Sr₂PdO₃ (Immm) | DFT (r2SCAN) | mean atomic volume 15.1 A^3/atom; vs experiment: volume = 15.05 Å³/atom (diffraction)